compound, symmetry, case, functional, remark, result, observed
AlBN2, P-4m2, "(100) biaxial strain, ε = -1%", PBEsol+D3, -, electron band mass 0.42 m0, -
fcc Ti, -, -, EAM (force field), -, mean atomic volume 18 Å^3/atom, Ti (P63/mmc): volume = 17.66 Å³/atom (diffraction)
Ag2Sb8O21, C2/m, -, SevenNet-l3i5 (machine-learned potential), -, softest optical mode frequency at q = 0 (negative if unstable) 46.44 cm-1, -
GeSi4C7, P-6, [11-20]–[1-100] shear strain: +0.75%, PBE+D3(BJ), -, mean NN distance 1.673 Å; min. Ge–1NN distance 1.944 Å; first-shell Ge bond distance (max.) 1.952 Å, -
NiAl2B6, C2/m, -, MACE-MPA-0 (machine-learned potential), -, mean atomic volume 8 Å^3/atom, -
MnNi2SnS6, Cm, -, DFT (LDA), -, density of states within about 0.2 eV of the Fermi energy 0.560 states/eV per atom, -
MnFe2Ni9, P4/mmm, -, DFT-PBE, -, cell parameter a 3.553 Å; c-axis lattice parameter 10.65 Å; crystal density 8.585 g/cm^3; mean NN distance 2.494 Å, -
SnHfO3, -, freestanding sheet, WC, -, ionisation energy 5.5 eV, -
TaNb3, Pm-3n, -, revPBE, doubtful, density of states within about 0.2 eV of the Fermi energy 1.296 states/eV per atom, -
CuInSn2O6, Amm2, -, DFT (LDA), -, density of states within about 0.2 eV of the Fermi energy 0.306 states/eV per atom; spin polarization around the Fermi energy -86.01 %; largest single-site spin moment (m_max) 0.154 μB, -
Ni3Sn2Sb2, Cm, "(001) biaxial strain, ε = -0.8%", DFT-PBEsol, -, cell parameter a 12.02 Å; lattice parameter b 3.999 Å; c-axis lattice parameter 5.282 Å; crystal density 8.846 g/cm^3; mean NN distance 2.557 Å; min. Ni–1NN distance 2.488 Å, -
Mo4SeTe7, P3m1, -, vdW-DF-cx, -, theoretical lowest direct band-gap energy E_dir 0.631 eV, -
BaCaTi2O6, P4mm, -, r2SCAN+rVV10, -, K0 133 GPa, -
GaAl3N4, P-43m, [001]–[110] shear strain: +3.6%, DFT-PBEsol, -, mean NN distance 1.891 Å; min. N–1NN distance 1.881 Å; first-shell N bond distance (max.) 1.962 Å, -
Hf3TiTe8, P2/m, "(001) biaxial strain, ε = -1.5%", PBE+D3(BJ), -, density of states within about 0.4 eV of the Fermi energy 0.348 states/eV per atom; E_strained − E_unstrained 4.095 meV per atom; average in-plane stress (tensile positive) -1.478 GPa, -
Lu2AgTl, Fm-3m, at 6 gigapascals, DFT-r2SCAN, -, density of states within about 0.2 eV of the Fermi energy 0.540 states/eV per atom; average vF 3.823 10⁵ m/s, -
MnP-type NiSi, Pnma, at 15 gigapascals, DFT-PBEsol, -, density of states within about 0.2 eV of the Fermi energy 0.223 states/eV per atom, -
Se3MoO12, P4, -, DFT-PBE, doubtful: it includes the strain energy of another functional's geometry, heat of formation -0.2 eV/atom, -
CoAuCu2Sn4, P3m1, at 3 GPa, DFT-PBE, -, volumetric strain -3.128 %, -
WReP4, Cm, -, DFT-PBE, -, cell parameter a 11.15 Å; lattice parameter b 3.145 Å; c-axis lattice parameter 5.036 Å; crystal density 9.291 g/cm^3; mean NN distance 2.274 Å; lattice parameter β (conventional cell) 90.69 deg, -
Pd6GeSi2, P-6, at 9 gigapascals, DFT-PBE, -, density of states within about 0.2 eV of the Fermi energy 0.230 states/eV per atom, -
InGaSbP, R3m, -, DFT-PBEsol, doubtful, heat of formation -0.1 eV/atom, -
MgZnO2, R3m, -2% biaxial strain in the (10-10) plane, DFT-PBE, -, low-frequency dielectric constant 8, -
B2NP, P3m1, +0.5% [1-100] uniaxial strain, DFT-PBEsol, -, cell parameter a 2.886 Å; c-axis lattice parameter 4.851 Å; crystal density 3.170 g/cm^3; mean NN distance 1.689 Å; min. P–1NN distance 1.846 Å; first-shell P bond distance (max.) 1.973 Å, -
Zr3TiO8, P-4m2, -, rigid-ion Morse (force field), doubtful, mean atomic volume 11 Å^3/atom, -
Zr3CN, R3c, -, PET-OMat-S (machine-learned potential), -, isotropic shear modulus μ (Hill approximation) 96.40 GPa; Young's modulus (Voigt–Reuss–Hill average) 244.6 GPa; single-crystal elastic constant C11 302.7 GPa; single-crystal elastic constant C12 114.1 GPa; single-crystal elastic constant C13 108.4 GPa; single-crystal elastic constant C33 319.4 GPa, -
Pb8SeTe7, C2/m, +1.6% [010] uniaxial strain, DFT-PBE, -, first-shell Pb bond distance (max.) 3.313 Å; mean lateral strain ε_lat -0.486 %, -
BaPbTiSnO6, P4_2/mmc, -, RPBE, doubtful, orientationally averaged effective hole mass (harmonic average) 1.624 m0, -
GeSiO4, P2, -0.5% uniaxial strain along [001], HSE06@PBE, -, theoretical lowest direct band-gap energy E_dir 6.425 eV, -
antifluorite Li2S, Fm-3m, +2.4% biaxial strain in the (110) plane, DFT-r2SCAN, -, mean atomic volume 16 Å^3/atom, unstrained Li2S (Fm-3m): volume = 15.62 Å³/atom (diffraction)
Si2CGe, Pmn2_1, "ε_biax = +1.5% in the (001) plane, all other strains zero", revPBE+D3(BJ)+SOC, -, density of states within about 0.2 eV of the Fermi energy 0.121 states/eV per atom, -
ScCl, R-3m, using the YCl cell parameters, DFT (LDA), -, density of states within about 0.2 eV of the Fermi energy 1.702 states/eV per atom; average vF 1.047 10⁵ m/s, -